DFT results

ThRu2P2 (space group P-3m1)
functional: PBEsol
mean linear thermal expansion coefficient at 300 K (full QHA, PBEsol): 5.8 ppm/°C
PBEsol percentage of the other modes' thermal expansion cancelled at 300 K by phonons that stiffen on expansion: 0.0 %

AgLaBaCl6 (space group P-6)
functional: r2SCAN
volumetric mass density: 4.21 g cm⁻³
signed distance to the hull of all other phases (positive above): 13 meV/atom
E<sub>coh</sub> per atom: 4.20 eV per atom

tetragonal SrTlIn<sub>3</sub> (space group No. 119)
functional: r2SCAN
mean atomic volume: 30.1 Å³ per atom

Na2Te3 (space group Immm)
functional: an independent-particle absorption spectrum (r2SCAN+rVV10, shifted to HSE06's gap)
birefringence (λ = 589 nm): 1.215
index of refraction at 589 nm: 4.89
calculated absorption onset offset E<sub>onset</sub> − E<sub>g</sub>: 1.06 eV

rhombohedral Zn(NO<sub>3</sub>)<sub>2</sub> (space group No. 146)
functional: r2SCAN+rVV10
net magnetic moment μ: 0.00 Bohr magnetons per atom

TiGeO4 (space group Cmcm)
functional: HSE06
calculated direct gap E<sub>g</sub>^dir: 3.36 eV

monoclinic LiBa<sub>2</sub>Fe<sub>2</sub>N<sub>3</sub> (space group No. 15)
functional: r2SCANh
r2SCANh band gap: 1.40 eV
minimum direct gap minus fundamental gap from r2SCANh: 0.09 eV

nickeline (NiAs) (space group P63/mmc)
functional: r2SCAN
mean atomic volume: 14.1 Å³ per atom
lab value: volume 14.07 Å³/atom (diffraction)

tetragonal Pb<sub>2</sub>PoSe (space group No. 123)
functional: r2SCAN+rVV10
volumetric mass density: 8.88 g cm⁻³
signed distance to the hull of all other phases (positive above): 65 meV/atom
E<sub>coh</sub> per atom: 3.27 eV per atom

hexagonal KNbTe<sub>2</sub> (space group No. 194)
functional: PBEsol
mean atomic volume: 27.2 Å³ per atom

hexagonal LiCaHg (space group No. 187)
functional: r2SCAN
formation energy from the elements: -0.38 eV per atom

monoclinic Er<sub>3</sub>NiSi<sub>3</sub> (space group No. 12)
functional: r2SCAN
mean atomic volume: 18.9 Å³ per atom

tetragonal KAg<sub>2</sub>SbS<sub>4</sub> (space group No. 121)
functional: r2SCAN
volumetric mass density: 4.13 g cm⁻³
signed distance to the hull of all other phases (positive above): -1 meV/atom
E<sub>coh</sub> per atom: 3.11 eV per atom

NiGa (space group P6/mmm)
functional: r2SCAN, for the best-conducting or the mean polarisation
remark: above a zero of ε1 at 3.77 eV that is too damped to count
lowest plasmon energy for the most conductive or the average polarisation: 14.85 eV

cubic NaLaS<sub>2</sub> (space group No. 227), temperature: 1200
functional: PET-MAD, by classical dynamics
mean CLTE, 300 K to 1200 K (MD, universal potential): 20.5 ppm/°C

orthorhombic Na<sub>4</sub>Mg<sub>5</sub>Se<sub>5</sub>Cl<sub>4</sub> (space group No. 31)
functional: HSE06
calculated band gap: 3.31 eV

triclinic Pb<sub>2</sub>HgBr<sub>6</sub> (space group No. 2)
functional: r2SCAN
electron band mass: 1.08 m₀

orthorhombic CaAuCd (space group No. 62)
functional: r2SCAN
formation energy from the elements: -0.67 eV per atom

orthorhombic Rb<sub>2</sub>InBrCl<sub>2</sub> (space group No. 71)
functional: optB86b-vdW
formation energy from the elements: -1.64 eV per atom

monoclinic Tl<sub>2</sub>SeO<sub>3</sub> (space group No. 8)
functional: r2SCAN
electronic dielectric constant: 4.61

tetragonal ThRhPd<sub>2</sub> (space group No. 123)
functional: phonons alone in PBEsol, at 300 K
electron mean free path at 300 K: 16.8 nm

Zr3TiN4 (space group R-3m)
functional: r2SCAN
formation energy from the elements: -1.90 eV per atom

Nb2O (space group P-31m)
functional: r2SCAN
formation energy from the elements: -1.29 eV per atom

Tl2W2O7 (space group Amm2)
functional: r2SCAN+rVV10
calculated band gap: 0.74 eV

Ca2HgO2Cl2 (space group C2/m)
functional: r2SCAN+rVV10
volumetric mass density: 4.47 g cm⁻³
signed distance to the hull of all other phases (positive above): -26 meV/atom
E<sub>coh</sub> per atom: 4.28 eV per atom

monoclinic Li<sub>2</sub>Tm<sub>2</sub>Ag<sub>4</sub>Zn (space group No. 12)
functional: a learned potential, Reuss's bound at 300 K, on a structure that the potential relaxed and DFT didn't
K<sub>R</sub> (300 K, MLIP): 60.8 GPa

hexagonal YPd<sub>2</sub>Cd<sub>3</sub> (space group No. 191), element: Y
functional: a learned potential, harmonic, on a structure that the potential relaxed and DFT didn't
minimum optical mode frequency at Γ from a machine-learning force field (MLFF, imaginary modes negative): -22 1/cm
MLIP highest zone-center phonon frequency without the non-analytical correction: 245 1/cm
lowest vibrational wavenumber among modes that double the unit cell (machine-learned force field, negative when imaginary): -26 1/cm
MLIP minimum phonon frequency ω<sub>min</sub> (negative if imaginary, otherwise 0): -26 1/cm
highest phonon frequency from a machine-learned interatomic potential: 255 1/cm

tetragonal Yb<sub>2</sub>IrIn<sub>8</sub> (space group No. 123)
functional: r2SCAN
mean atomic volume: 23.4 Å³ per atom

monoclinic Y<sub>2</sub>Mo<sub>3</sub>Sn<sub>4</sub> (space group No. 14)
functional: r2SCAN
formation energy from the elements: -0.22 eV per atom

cubic La<sub>3</sub>BiN (space group No. 221)
functional: r2SCAN
formation energy from the elements: -1.14 eV per atom

LiRaCl3 (space group R-3c)
functional: r2SCAN
volumetric mass density: 4.62 g cm⁻³
signed distance to the hull of all other phases (positive above): 14 meV/atom
E<sub>coh</sub> per atom: 3.94 eV per atom

orthorhombic LuRhC<sub>2</sub> (space group No. 38)
functional: r2SCAN+rVV10
mean atomic volume: 12.5 Å³ per atom